First-principles data

* Al₂PAs in P3m1: PBEsol bulk modulus B_0 79 GPa
* Ag₃Sn in Pm3̄m: PBEsol bulk modulus B_0 101 GPa
* hexagonal-diamond Ge: PET-OMAD-S (machine-learned potential) bulk modulus B_0 60 GPa; vs experiment: Ge (diamond, Fd-3m): bulk modulus 75 GPa (single crystal, adiabatic)
* GePbC₂ in P4̄m2: PBEsol bulk modulus B_0 136 GPa
* CaAl2Si2-type BaMg₂As₂: LDA bulk modulus B_0 53 GPa
* wurtzite ZnS in P6₃mc, initially wurtzite: PBEsol bulk modulus B_0 79 GPa; vs experiment: bulk modulus 76.4 GPa (single crystal)
* CaGeN₂ in R3̄m: BLYP (remark: doubtful: the cell is unstable against strain in DFT) bulk modulus B_0 57 GPa
* BaAlGeH in P3m1: PET-OMAD-S (machine-learned potential) bulk modulus B_0 47 GPa